Computed values

rhombohedral GdNaS2 [R-3m] by DFT-HSE06 => computed minimum vertical gap between the valence and conduction bands 3.24 eV [observed: GdNaS2 (R-3m): band gap = 3.76 eV (doped, band edge in photoluminescence excitation)]
hexagonal BMg3N3 [P6_3/mmc] by DFT-r2SCAN => r2SCAN-calculated ε_inf 3.84
orthorhombic Ni3W [Pmmn] by DFT-r2SCAN => magnetic moment 0.00 μB per atom
orthorhombic Cs2Pt3Se4 [Fmmm] by r2SCAN+rVV10 => formation energy per atom -0.81 eV per atom
orthorhombic Ag3AsS4 [Pmn2_1], Hf substituting for As by r2SCAN, against HSE06's band edges => donor energy level below the bottom of the conduction band 1.51 eV
Cr3Te4 [C2/m], double counting: fixed, kelvin: 600 by r2SCAN+DMFT at 600 K with a fixed double counting, paramagnetic => band gap of the paramagnetic state from DMFT 0.0 eV, maximum persistent local magnetic moment along one axis in the paramagnetic state (DMFT) 3.77 μ_B, largest equal-time local moment ⟨m_z²⟩^(1/2) from dynamical mean-field theory (DMFT) 3.94 μ_B
Cu7PS6 [P213] by DFT-r2SCAN => CBM effective mass 0.71 mₑ
triclinic Cu8Ga7O16Sb(-111) surface [P1] by DFT-r2SCAN (remark: perhaps lowered by a distortion) => E_surf 0.64 J m⁻²
hexagonal ordered W0.25Mo0.75Se2 [P-6m2] by rev-vdW-DF2 => formation energy per atom -0.65 eV per atom
trigonal Bi3O18ScSi6 [P3] by r2SCANh => computed minimum vertical gap between the valence and conduction bands 4.97 eV, bandgap calculated with spin–orbit coupling (SOC) 4.67 eV, mass density 5.01 g/cm3, formation energy with respect to competing phases 47 meV atom⁻¹
hexagonal BaCo2In9 [P6/mmm] by r2SCAN+rVV10 => crystal elongation from the Wulff construction 1, degree of flatness of the equilibrium particle shape 1.05, Wulff area fraction of the main facet family 45 %, weighted surface energy of the Wulff shape 0.96 J m⁻², 5 nm particle formation energy -0.042 eV per atom, particle sphericity from the Wulff construction 0.97
orthorhombic FeGaMn14(001) surface [Cmmm] by DFT-r2SCAN => E_surf 1.61 J m⁻²